Calculated properties

Task: estimate the PBE result for Cu₃CdGe₄O₈ (Pm).
Answer: crystal density 4.345 g/cc, mean distance to the closest neighbouring atom 1.905 Å, unit-cell edge length a 9.010 Å, b-axis length 3.037 Å, c 10.08 Å and lattice parameter β (conventional cell) 91.11 °

Q: What does PBEsol give for AuCuGa₂O₄ (P6̄m2)?
A: The crystal density is 8.419 g/cc, the mean distance to the closest neighbouring atom is 1.946 Å, the unit-cell edge length a is 2.984 Å, the c is 11.87 Å and the mean distance d_avg of the 2 nearest atoms from the Au site is 2.083 Å.

Task: estimate the rev-vdW-DF2 result for Cd₂PI (P3m1).
Answer: crystal density 4.963 g/cc, mean distance to the closest neighbouring atom 2.623 Å, unit-cell edge length a 4.396 Å, c 7.652 Å and average distance from the Cd site to its first coordination shell 2.524 Å

In the lab, Y2Si2O7 (C2/m) shows a density of 4.02 g/cm³ (β, theoretical (X-ray) density) and a = 6.873, b = 8.97, c = 4.718 Å (298 K, on the paper's own axes).
Task: estimate the PBE result for thortveitite-type Y₂Si₂O₇.
Answer: crystal density 3.919 g/cc, mean distance to the closest neighbouring atom 1.755 Å, unit-cell edge length a 6.917 Å, b-axis length 9.065 Å, c 4.780 Å and lattice parameter β (conventional cell) 102.0 °